{"compound": "Al4Ga2AsP5", "space_group": "P3m1, No. 156", "method": "DFT (PBEsol)", "volume [Å³/atom]": 20.7}
{"compound": "D022 Pd3Ta", "system": "at 20 gigapascals", "method": "DFT (PBEsol)", "volume [Å³/atom]": 13.9, "measured": "Pd3Ta (I4/mmm) at ambient pressure: volume = 15.01 Å³/atom (diffraction)"}
{"compound": "VNbBr6", "space_group": "Fm-3m, No. 225", "method": "PET-OMat-S (machine-learned potential)", "volume [Å³/atom]": 35.3}
{"compound": "ordered Sn0.25Ge0.75Se0.75Te0.25", "space_group": "Pm, No. 6", "method": "rev-vdW-DF2", "volume [Å³/atom]": 25.9}
{"compound": "FeNiAl2", "space_group": "P4/mmm", "method": "MS0", "volume [Å³/atom]": 11.6}
{"compound": "AlCuAgSc", "space_group": "F-43m, No. 216", "method": "SCAN", "volume [Å³/atom]": 16.0}
{"compound": "ordered Sr0.5Ca0.5PdAl2Si", "space_group": "C2, No. 5", "method": "PET-OMAD-S (machine-learned potential)", "volume [Å³/atom]": 18.7}
{"compound": "Mn2CoFe3", "space_group": "C2/m, No. 12", "system": "ε_biax = +0.8% in the (001) plane", "method": "DFT (PBEsol)", "remark": "doubtful", "volume [Å³/atom]": 10.5}
{"compound": "Ga2Ni4TaSc", "space_group": "P-6m2, No. 187", "method": "HISS", "volume [Å³/atom]": 13.6}
{"compound": "Cu2CdHfSe2Te2", "space_group": "Fmm2", "method": "PET-MAD-S 1.6 (machine-learned potential)", "volume [Å³/atom]": 27.0}
{"compound": "CdSc2S4", "space_group": "Fd-3m, No. 227", "method": "DFT-LDA", "volume [Å³/atom]": 21.2}
{"compound": "C3H6CrN2O6", "space_group": "P21/m, No. 11", "system": "ε_biax = -1.5% in the (001) plane", "method": "rVV10", "remark": "doubtful: the cell isn't fully relaxed", "volume [Å³/atom]": 10.0}
{"compound": "CdAu2Ga", "space_group": "P63/mmc", "method": "SevenNet-l3i5 (machine-learned potential)", "volume [Å³/atom]": 19.6}
{"compound": "ordered Hg0.2Zn0.8S0.6Se0.4", "space_group": "Imm2, No. 44", "system": "ε_biax = +1.2% in the (100) plane", "method": "PET-OMat-S (machine-learned potential)", "volume [Å³/atom]": 23.2}
{"compound": "Ti3WO8", "space_group": "Immm, No. 71", "method": "MACE-MPA-0 (machine-learned potential)", "volume [Å³/atom]": 11.1}
{"compound": "Ni3Fe2Mn2", "space_group": "Imm2, No. 44", "method": "MEAM (force field)", "volume [Å³/atom]": 11.6}
{"compound": "Ni3Co4Pt", "space_group": "P3m1, No. 156", "method": "HSE06 hybrid DFT", "volume [Å³/atom]": 12.4}
{"compound": "Cd6S2Se3Te", "space_group": "Cm, No. 8", "method": "Stillinger-Weber (force field)", "volume [Å³/atom]": 27.7}
{"compound": "CuHgBeS3", "space_group": "Imm2, No. 44", "method": "PET-OMat-S (machine-learned potential)", "volume [Å³/atom]": 19.1}
{"compound": "AlPtSr2", "space_group": "R3m, No. 160", "system": "ε_biax = -1.2% in the (0001) plane", "method": "r2SCAN meta-GGA", "volume [Å³/atom]": 33.6}
{"compound": "Au12WMg3", "space_group": "P4/mmm, No. 123", "method": "SevenNet-l3i5 (machine-learned potential)", "volume [Å³/atom]": 17.9}
{"compound": "Hg7S2Te5", "space_group": "R3m, No. 160", "system": "at 2 gigapascals", "method": "Stillinger-Weber (force field)", "volume [Å³/atom]": 29.7}
{"compound": "Al3Cu6NbTi2", "space_group": "P4/mmm, No. 123", "method": "DFT (PBEsol)", "volume [Å³/atom]": 13.4}
{"compound": "ZnAg2SiTe4", "space_group": "I-4, No. 82", "method": "SCAN0", "volume [Å³/atom]": 29.3}